Relaxed structures from a DFT study of Na on In's site in In2O3 (Ia-3); C2-symmetric In site

They can include metastable forms, forms that only their symmetry keeps from distorting, and reference structures, such as a clean host or a free molecule. Many lattices were held, and may come from another functional.

A supercell with the defect (31 In, 1 Na and 48 O atoms, charge -2), relaxed in r2SCAN:
80
Lattice="0 0 -10.1756 0 10.1756 0 10.1756 0 0" pbc="T T T"
In 7.624 2.188 -10.169
In 2.565 2.876 -10.173
In 0.01 5.082 -10.172
In 5.08 5.1 -10.162
In 7.618 7.288 -10.169
In 0.014 10.161 -10.155
In 2.555 8.003 -10.13
In 5.068 10.164 -10.146
O 3.764 1.423 -9.305
O 6.515 3.74 -9.211
O 1.44 6.394 -9.215
O 8.698 8.834 -9.206
O 4.202 8.642 -8.924
O 9.207 1.433 -8.832
O 0.97 3.646 -8.833
O 8.847 6.059 -8.75
O 6.084 6.49 -8.814
O 1.284 9.148 -8.805
O 6.455 0.965 -8.749
O 3.742 4.148 -8.749
In 5.063 2.515 -7.974
In 0.02 7.652 -7.99
Na 2.895 -0.001 -7.631
In 7.977 0 -7.632
In 2.196 5.088 -7.632
In 7.295 5.088 -7.632
In 0.02 2.524 -7.273
In 5.064 7.661 -7.29
O 1.285 1.029 -6.458
O 8.847 4.117 -6.514
O 3.743 6.028 -6.515
O 6.456 9.21 -6.514
O 6.084 3.686 -6.45
O 0.971 6.529 -6.43
O 9.207 8.743 -6.432
O 4.203 1.535 -6.339
O 8.699 1.342 -6.058
O 6.516 6.436 -6.052
O 1.441 3.782 -6.048
O 3.764 8.753 -5.959
In 0.014 0.015 -5.108
In 5.068 0.012 -5.117
In 2.555 2.173 -5.133
In 7.618 2.887 -5.095
In 0.01 5.094 -5.091
In 5.08 5.076 -5.101
In 2.565 7.3 -5.09
In 7.624 7.989 -5.095
O 6.515 1.346 -4.104
O 3.653 3.738 -4.113
O 8.75 6.436 -4.118
O 1.418 8.831 -4.125
O 0.969 1.431 -3.716
O 9.202 3.667 -3.741
O 6.432 4.117 -3.663
O 1.349 6.064 -3.66
O 4.132 6.49 -3.731
O 6.072 8.753 -3.737
O 8.836 9.217 -3.672
O 3.738 0.971 -3.638
In 5.075 2.531 -2.888
In 0.001 7.641 -2.898
In 2.192 0 -2.544
In 7.284 0 -2.544
In 2.896 5.088 -2.544
In 7.974 5.088 -2.544
In 0.001 2.535 -2.191
In 5.075 7.645 -2.199
O 3.738 9.205 -1.451
O 8.836 0.959 -1.416
O 6.072 1.422 -1.351
O 4.132 3.686 -1.357
O 1.349 4.112 -1.427
O 6.432 6.058 -1.425
O 0.969 8.745 -1.372
O 9.203 6.51 -1.347
O 1.418 1.345 -0.963
O 8.75 3.74 -0.97
O 3.653 6.438 -0.975
O 6.515 8.829 -0.983

A supercell with the defect (63 In, 1 Na and 96 O atoms, charge -2), relaxed in r2SCAN:
160
Lattice="-10.1756 -10.1756 0 -10.1756 0 -10.1756 0 -10.1756 -10.1756" pbc="T T T"
In -15.264 -15.265 -20.345
O -11.667 -11.51 -19.379
O -14.292 -13.832 -19.006
O -16.61 -16.191 -18.923
In -13.06 -15.262 -17.812
In -12.385 -10.176 -17.807
In -15.26 -12.719 -17.459
In -10.16 -7.652 -17.453
O -16.607 -14.28 -16.688
O -13.934 -11.143 -16.689
O -14.268 -16.66 -16.624
O -11.161 -11.61 -16.605
O -8.902 -9.145 -16.629
O -16.151 -18.816 -16.51
O -18.909 -16.563 -16.227
O -13.836 -13.913 -16.23
O -11.667 -8.842 -16.236
In -12.728 -17.462 -15.27
In -20.346 -15.264 -15.266
In -15.272 -15.276 -15.271
In -10.172 -15.256 -15.264
In -17.803 -13.063 -15.262
In -12.718 -12.369 -15.264
In -15.265 -10.175 -15.258
In -10.168 -10.16 -15.279
In -7.624 -8.002 -15.309
O -13.824 -19.006 -14.285
O -16.702 -16.603 -14.284
O -11.604 -13.918 -14.288
O -8.762 -11.524 -14.28
O -13.85 -8.83 -14.287
O -11.146 -16.688 -13.919
O -16.228 -13.833 -13.926
O -14.294 -11.604 -13.921
O -9.205 -8.747 -13.884
O -11.149 -6.511 -13.917
O -13.922 -16.234 -13.837
O -19.007 -14.289 -13.836
O -8.827 -14.291 -13.837
O -11.521 -11.137 -13.839
O -6.431 -9.208 -13.807
In -15.276 -17.817 -13.075
In -10.177 -12.713 -13.066
In -17.46 -15.263 -12.72
In -12.379 -15.263 -12.72
In -13.065 -10.176 -12.713
In -7.98 -10.171 -12.723
In -2.89 -10.175 -12.726
In -12.375 -5.088 -12.72
In -10.177 -17.814 -12.373
In -15.276 -12.71 -12.365
In -5.088 -12.716 -12.386
In -10.174 -7.633 -12.369
O -11.521 -19.39 -11.6
O -8.827 -16.236 -11.602
O -13.923 -14.293 -11.602
O -19.38 -11.604 -11.555
O -16.606 -11.144 -11.632
O -6.439 -11.148 -11.597
O -11.515 -9.206 -11.595
O -8.831 -6.062 -11.603
O -11.146 -13.84 -11.52
O -9.208 -11.604 -11.513
O -14.278 -8.755 -11.528
O -4.119 -8.747 -11.518
O -6.052 -6.519 -11.514
O -11.149 -3.664 -11.523
O -11.604 -16.609 -11.151
O -16.702 -13.924 -11.156
O -13.824 -11.521 -11.154
O -3.674 -11.521 -11.152
O -6.511 -13.91 -11.142
O -8.745 -8.835 -11.125
O -11.6 -6.435 -11.142
In -7.615 -17.475 -10.172
In -10.172 -15.271 -10.175
In -12.729 -13.065 -10.169
In -7.63 -12.375 -10.176
In -10.172 -10.175 -10.173
In -5.089 -10.176 -10.181
In -12.73 -7.981 -10.17
In -2.543 -7.983 -10.175
In -7.628 -7.288 -10.177
In -10.17 -5.087 -10.173
In -5.096 -5.075 -10.168
In -12.725 -2.886 -10.176
In -10.168 -0.016 -10.16
In -17.8 -12.35 -10.13
In -15.283 -10.186 -10.141
O -16.584 -8.746 -9.306
O -8.751 -13.915 -9.208
O -11.591 -11.527 -9.208
O -6.515 -8.837 -9.204
O -13.837 -6.429 -9.207
O -3.66 -6.438 -9.209
O -8.733 -3.788 -9.212
O -16.15 -11.712 -8.929
O -9.208 -16.69 -8.834
O -14.269 -13.867 -8.815
O -6.056 -11.604 -8.829
O -3.758 -9.208 -8.75
O -11.131 -8.751 -8.829
O -0.986 -8.742 -8.834
O -9.202 -6.529 -8.831
O -6.431 -6.071 -8.751
O -11.515 -4.113 -8.75
O -8.901 -1.031 -8.811
O -11.51 -14.297 -8.749
O -8.825 -11.146 -8.746
O -13.883 -9.207 -8.748
In -10.173 -12.72 -7.979
In -15.292 -7.66 -7.969
In -5.084 -7.632 -7.98
In -10.16 -2.524 -7.986
In -7.978 -15.262 -7.631
Na -17.468 -10.176 -7.632
In -12.366 -10.176 -7.632
In -7.282 -10.176 -7.632
In -7.978 -5.09 -7.632
In -2.884 -5.09 -7.627
In -10.173 -7.631 -7.285
In -5.116 -2.516 -7.294
O -13.883 -11.144 -6.515
O -8.825 -9.205 -6.517
O -11.509 -6.054 -6.514
O -1.339 -6.063 -6.513
O -6.434 -4.16 -6.516
O -9.203 -13.821 -6.433
O -11.13 -11.6 -6.435
O -6.056 -8.748 -6.434
O -4.116 -6.519 -6.433
O -9.208 -3.661 -6.429
O -6.515 -11.514 -6.059
O -11.591 -8.824 -6.055
O -8.751 -6.436 -6.055
O -3.661 -3.747 -6.057
O -6.408 -1.43 -5.957
In -12.729 -12.371 -5.094
In -15.283 -10.165 -5.122
In -10.172 -10.176 -5.091
In -7.63 -7.976 -5.088
In -2.549 -7.289 -5.088
In -5.088 -5.087 -5.094
In -7.615 -2.876 -5.092
O -8.745 -11.516 -4.138
O -6.511 -6.442 -4.122
O -1.424 -3.741 -4.122
O -9.208 -8.747 -3.751
O -11.515 -11.145 -3.669
O -6.439 -9.204 -3.667
O -3.741 -6.059 -3.663
O -6.05 -3.69 -3.725
O -4.102 -1.42 -3.736
In -10.174 -12.718 -2.894
In -5.088 -7.636 -2.878
In -7.98 -10.181 -2.541
In -7.283 -5.088 -2.544
O -6.05 -6.486 -1.363
O -3.741 -4.117 -1.425
O -8.762 -8.827 -0.983

A supercell with the defect (31 In, 1 Na and 48 O atoms, charge -2), relaxed in HSE06:
80
Lattice="0 0 -10.1514 0 10.1514 0 10.1514 0 0" pbc="T T T"
In 7.605 2.18 -10.144
In 2.559 2.871 -10.15
In 0.01 5.068 -10.148
In 5.068 5.086 -10.138
In 7.599 7.268 -10.145
In 2.548 7.981 -10.108
In 0.01 10.135 -10.134
In 5.055 10.137 -10.122
O 3.764 1.428 -9.291
O 6.499 3.729 -9.187
O 1.436 6.375 -9.192
O 8.674 8.811 -9.183
O 4.193 8.614 -8.907
O 9.183 1.427 -8.81
O 0.969 3.637 -8.812
O 6.072 6.472 -8.793
O 1.271 9.114 -8.795
O 6.441 0.963 -8.729
O 3.733 4.137 -8.73
O 8.825 6.044 -8.731
In 5.052 2.509 -7.957
In 0.016 7.631 -7.971
Na 2.877 0 -7.614
In 7.958 0 -7.614
In 2.191 5.076 -7.613
In 7.275 5.076 -7.613
In 0.016 2.521 -7.256
In 5.052 7.643 -7.271
O 8.826 4.107 -6.497
O 3.733 6.014 -6.498
O 6.441 9.188 -6.497
O 1.272 1.038 -6.432
O 6.072 3.68 -6.434
O 0.97 6.514 -6.415
O 9.182 8.724 -6.417
O 4.194 1.538 -6.32
O 8.674 1.341 -6.045
O 1.436 3.777 -6.035
O 6.5 6.422 -6.04
O 3.764 8.724 -5.936
In 0.01 0.017 -5.093
In 5.055 0.014 -5.105
In 2.548 2.17 -5.119
In 7.599 2.883 -5.082
In 0.01 5.083 -5.079
In 5.068 5.065 -5.089
In 2.559 7.281 -5.078
In 7.605 7.972 -5.083
O 6.498 1.345 -4.092
O 3.646 3.731 -4.101
O 8.73 6.423 -4.107
O 1.411 8.81 -4.116
O 0.966 1.427 -3.702
O 9.179 3.66 -3.731
O 6.418 4.107 -3.655
O 1.347 6.051 -3.652
O 4.121 6.473 -3.721
O 6.059 8.734 -3.727
O 8.812 9.193 -3.663
O 3.726 0.972 -3.629
In 5.063 2.525 -2.882
In 0.001 7.622 -2.893
In 2.184 0 -2.538
In 7.264 0 -2.538
In 2.891 5.076 -2.538
In 7.957 5.076 -2.538
In 0.001 2.529 -2.183
In 5.063 7.627 -2.193
O 8.813 0.958 -1.412
O 4.121 3.678 -1.355
O 1.347 4.1 -1.423
O 6.418 6.044 -1.421
O 0.966 8.725 -1.373
O 3.726 9.18 -1.447
O 6.06 1.417 -1.349
O 9.18 6.492 -1.345
O 1.412 1.342 -0.96
O 8.73 3.729 -0.969
O 3.647 6.421 -0.975
O 6.498 8.806 -0.984

A supercell with the defect (31 In, 1 Na and 48 O atoms, charge -2), relaxed in PBEsol:
80
Lattice="0 0 -10.1698 0 10.1698 0 10.1698 0 0" pbc="T T T"
In 7.619 2.184 -10.162
In 2.564 2.876 -10.168
In 0.01 5.077 -10.166
In 5.077 5.096 -10.157
In 7.613 7.28 -10.164
In 0.011 10.152 -10.151
In 2.553 7.997 -10.127
In 5.064 10.157 -10.142
O 3.76 1.421 -9.297
O 6.509 3.737 -9.203
O 1.438 6.389 -9.209
O 8.692 8.827 -9.2
O 4.2 8.635 -8.922
O 9.2 1.429 -8.826
O 0.971 3.643 -8.827
O 6.081 6.484 -8.809
O 1.282 9.14 -8.803
O 6.449 0.965 -8.745
O 3.74 4.144 -8.744
O 8.841 6.055 -8.747
In 5.061 2.515 -7.971
In 0.017 7.646 -7.989
Na 2.89 0 -7.628
In 7.973 0 -7.627
In 2.192 5.085 -7.627
In 7.289 5.085 -7.627
In 0.017 2.524 -7.265
In 5.061 7.655 -7.285
O 1.283 1.03 -6.452
O 8.842 4.115 -6.508
O 3.741 6.027 -6.51
O 6.449 9.205 -6.509
O 6.081 3.685 -6.445
O 0.971 6.526 -6.427
O 9.2 8.741 -6.429
O 4.201 1.538 -6.332
O 8.693 1.343 -6.055
O 6.51 6.432 -6.051
O 1.438 3.781 -6.045
O 3.761 8.749 -5.959
In 0.011 0.018 -5.104
In 5.064 0.013 -5.113
In 2.553 2.173 -5.127
In 7.613 2.889 -5.09
In 0.009 5.093 -5.088
In 5.077 5.074 -5.098
In 2.565 7.294 -5.087
In 7.619 7.987 -5.093
O 6.51 1.346 -4.1
O 3.652 3.738 -4.109
O 8.745 6.434 -4.115
O 1.414 8.827 -4.123
O 0.969 1.43 -3.713
O 9.197 3.667 -3.738
O 6.428 4.114 -3.661
O 1.349 6.063 -3.66
O 4.129 6.486 -3.729
O 6.068 8.75 -3.735
O 8.829 9.211 -3.671
O 3.734 0.972 -3.637
In 5.073 2.53 -2.888
In 0.001 7.636 -2.899
In 2.187 0 -2.542
In 7.278 0 -2.542
In 2.896 5.085 -2.542
In 7.972 5.085 -2.543
In 0.001 2.533 -2.186
In 5.073 7.64 -2.196
O 8.83 0.959 -1.413
O 4.129 3.684 -1.356
O 1.349 4.107 -1.425
O 6.428 6.055 -1.424
O 0.969 8.739 -1.372
O 3.734 9.199 -1.448
O 6.069 1.418 -1.349
O 9.197 6.504 -1.347
O 1.415 1.343 -0.961
O 8.746 3.736 -0.97
O 3.653 6.433 -0.976
O 6.51 8.823 -0.985
